Simulation summary

Compound, Symmetry, Case, Method, Remark, Result, measured
LaAuZnBi2, P3m1, -, MS1, doubtful: it includes the strain energy of another functional's geometry, E_form -0.52 eV atom⁻¹, -
ReCoGe, P-62m, -, LDA (VWN), -, net magnetic moment μ 0.00 μB/atom, -
WNb2S4Se2, P-6m2, -, rev-vdW-DF2, -, E_form -0.99 eV atom⁻¹, -
O1-NiO2, P-3m1, +0.8% uniaxial strain along [1-100], PBEsol0, -, computed smallest direct gap 3.594 eV, -
NbMo2Se2Te4, P3m1, -, optPBE-vdW, -, average volume per atom 26.2 Å^3/atom, -
Tl2Pd3Se4, Fmmm, -, LC-ωPBE, -, computed energy band gap 4.11 eV, -
CoPd4Zn, P4/mmm, at 3 GPa, GGA-PBEsol, -, net magnetic moment μ 0.45 μB/atom, -
MnPtRh2, P4/mmm, external pressure of 2.5 GPa, BEEF-vdW, -, net magnetic moment μ 0.86 μB/atom, -
Sr3NbN3, Cmcm, -, r²SCAN, -, lowest optical-branch frequency at the BZ center (negative for an imaginary mode) 26.29 1/cm, -
Ni3Cd, I4/mmm, on the lattice of Ni3Ga, SCAN, -, net magnetic moment μ 0.33 μB/atom, -
CsCl-type SrO, -, -, r²SCANh, -, average volume per atom 14.9 Å^3/atom, SrO (Fm-3m): volume 17.01 Å³/atom (diffraction)
Ta7Ag6, R-3m, -, GGA-PBEsol, -, average volume per atom 17.2 Å^3/atom, -
Mn3Sn2, Pnma, -, mTASK, -, net magnetic moment μ 2.13 μB/atom, -
C10H4F2O2S, Pnma, external pressure of 3 GPa, LDA, -, electron effective mass 2.09 m_e, -
Cd3Hg2ZnTe6, Cm, -, Stillinger-Weber (force field), -, average volume per atom 32.9 Å^3/atom, -
CuAs2O6, P-1, -, r²SCAN, doubtful, electron effective mass 5.70 m_e, -
Hg2Cd4S2Te3Se, Cm, -, Stillinger-Weber (force field), -, average volume per atom 29.7 Å^3/atom, -
C10H8Br2F2Sb2Pt, P-1, "(100) biaxial strain, ε = -1%", rVV10, -, computed energy band gap 0.24 eV, -
SrPtF6, Fm-3m, "(001) biaxial strain, ε = +4.5%", r²SCAN, doubtful, harmonic mean of the directional hole effective masses 7.756 m_e, -
Pt5Al6, Immm, -, LDA, -, E_form -0.93 eV atom⁻¹, -
Sc3Ni2Ag, P4/mmm, "(100) biaxial strain, ε = +2.4%", HSE, -, computed energy band gap 0.00 eV, -
Pt5PdZn4, P4/mmm, -, r²SCAN, -, computed energy band gap 0.00 eV, -
BaSrYFeO6, F-43m, -, r²SCAN, -, E_form -2.75 eV atom⁻¹, -
TiNiCo2, P4/mmm, -, GGA-PBEsol, -, bulk elastic modulus 216 GPa, -
Bi2Al2Te3S3, Pm, -, rVV10, -, harmonic mean of the directional hole effective masses 0.406 m_e, -
Fe5Mn3, I4/mmm, -, HSE12, doubtful: it relaxed to a cell whose proportions differ from the given one's by over 8%, average volume per atom 14.7 Å^3/atom, -
V2Ru4ZnSi, P4/nmm, -, GGA-PBEsol, -, density of states N(E) averaged over approximately EF ± 0.4 eV 0.335 states/eV per atom, -
NiSiP2, P-4m2, "(001) biaxial strain, ε = +0.5%", MS2, -, density of states N(E) averaged over approximately EF ± 0.2 eV 0.410 states/eV per atom; mean Fermi speed 4.912 10⁵ m/s, -
In5Ga3P4As4, Cm, "(010) biaxial strain, ε = +1%", r²SCAN, -, average volume per atom 25.2 Å^3/atom, -
Sr2Ca2AsBiO, I4mm, +3% biaxial strain in the (110) plane, GGA-PBEsol, -, electron effective mass 0.20 m_e, -
chalcopyrite AgAlS2, -, -, AM05, -, E_form -0.75 eV atom⁻¹, -
C6H7NO3, P2_1/m, external pressure of 3 GPa, r²SCAN+D3(BJ), -, cell length a 5.559 Å; cell length b 5.691 Å; c 8.494 Å; calculated density 1.748 g/cc; average nearest-neighbor distance 1.170 Å; shortest O–neighbor distance in the first coordination shell 1.214 Å, -